Lu16O15Se8S in Cm by r²SCANh → V/N 17 Å3/atom
NbB3 in C2/c by r²SCAN+rVV10 → V/N 9 Å3/atom
Pb15Tm8GeSb8O48 in P1 by r²SCANh → V/N 14 Å3/atom
Ca5Sn2 in Cccm by r2SCAN → V/N 33 Å3/atom
MnNi₁₅Zn₄ intermetallic in P4/mmm by r2SCAN → V/N 11 Å3/atom
Ag₈V₇ReF₄₈ (silver vanadium rhenium fluoride) in R3̄ by r2SCAN → V/N 14 Å3/atom
Mo₂Ni₃O₁₁Te in C2/m by r²SCAN+U → V/N 12 Å3/atom; vs lab value: volume 12.08 Å³/atom (293 K, diffraction)
Ag₈FeS₈Sb₇ in Cm by r²SCANh → V/N 27 Å3/atom